Computed values

Compound & Space group & Case & Theory & Volume [Å³/atom] & measured \\
\hline
As₅BGa₃In & R3m, #160 & - & PET-OMAD-S (machine-learned potential) & 21.9 & - \\
Pt2Al3 & P-3m1 & - & PET-MAD-S 1.6 (machine-learned potential) & 16.0 & - \\
AuTa₅ & C2/m, #12 & - & r²SCAN & 17.8 & - \\
MgSnCSe & C2 & - & r²SCAN & 20.8 & - \\
Ge₂Sb₂Se₅ & P-3m1, #164 & under uniaxial strain of -0.5% in the [1-100] direction & rev-vdW-DF2 & 25.2 & - \\
AlCu₂GaS₄ & I-4, #82 & under uniaxial strain of +1.5% in the [110] direction & r²SCAN & 18.6 & - \\
Nb3B4 & Immm & +3.6% uniaxial strain along [100] & PET-OMat-S (machine-learned potential) & 10.8 & unstrained Nb3B4 (Immm): volume = 10.97 Å³/atom (diffraction) \\
TaAu2Cu & P4/mmm & - & GGA-PBEsol & 15.6 & - \\
Al₂CIn & P6₃/mmc, #194 & - & r2SCAN+D4 & 14.6 & - \\
FeGaMnW & P4₂22, #93 & at a pressure of 5 GPa & MACE-MPA-0 (machine-learned potential) & 12.7 & - \\
BaAu2Al2 & P4/nmm & at 0.5 GPa & r²SCAN & 22.5 & - \\
Ge₂Mg & P6/mmm, #191 & - & MS-B86bl & 19.3 & - \\
alpha-CF4 & C2/c & at 2 GPa & LDA & 10.0 & CF4 (C2/c) at ambient pressure: volume = 13.28 Å³/atom (diffraction) \\
Cu₂Ni₅Ti & I4/mmm, #139 & -1.6% (001) biaxial strain & MACE-MPA-0 (machine-learned potential) & 11.5 & - \\
Co₈Fe₂NbW & P-4m2, #115 & +2.25% (100) biaxial strain & CHGNet 0.3.0 (machine-learned potential) & 12.2 & - \\
LaNi & Cmcm, #63 & - & GGA-PBEsol & 21.7 & - \\
CdPb₂S₂Se & C2, #5 & - & HSE & 25.4 & - \\
Ca4Ir2TiPtN4 & Fmmm & - & GGA-PBEsol & 15.9 & - \\
Ag₄Au₃Bi₃Cu₂ & P3m1, #156 & - & PET-MAD-S 1.6 (machine-learned potential) & 20.7 & - \\
F₁₂HfMnTl₄ & R-3m, #166 & at a pressure of 6 GPa & PET-OMat-S (machine-learned potential) & 15.8 & - \\
CrMoW & P-4m2, #115 & - & PET-OMat-S (machine-learned potential) & 15.1 & - \\
BiSbOS2 & P4/nmm & - & r2SCAN+D3(BJ) & 20.7 & - \\
AlN₈Sc₇ & R-3m, #166 & - & SevenNet-0 (machine-learned potential) & 11.1 & - \\
3R graphite (carbon) & - & under uniaxial strain of +0.75% in the [11-20] direction & LDA & 8.4 & unstrained C (R-3m): volume = 8.74 Å³/atom (diffraction) \\
Se₃Ta₂ & P2₁/m, #11 & -1.5% (001) biaxial strain & PET-OMat-S (machine-learned potential) & 20.2 & - \\
Bi₃Ga₂In₃P₂ & R3m, #160 & - & r²SCAN & 30.7 & - \\
O₃PdSr & P6₃/mmc, #194 & - & r²SCAN & 13.5 & - \\
NbSe₆Te₂W₃ & P3m1, #156 & - & r2SCAN+D3(BJ) & 22.0 & - \\
Hf2VGe2 & P4/mbm & - & GGA-PBEsol & 16.8 & - \\
HgO & P3221 & +1% uniaxial strain along [11-20] & HSE06+D3 & 17.3 & unstrained HgO (Imm2): volume = 16.13 Å³/atom (diffraction) \\
Zr2Pt6B & Fm-3m & - & OFR2 & 15.5 & - \\
Hg₂Mg₃S₄Se & I-4m2, #119 & - & HSE & 24.6 & - \\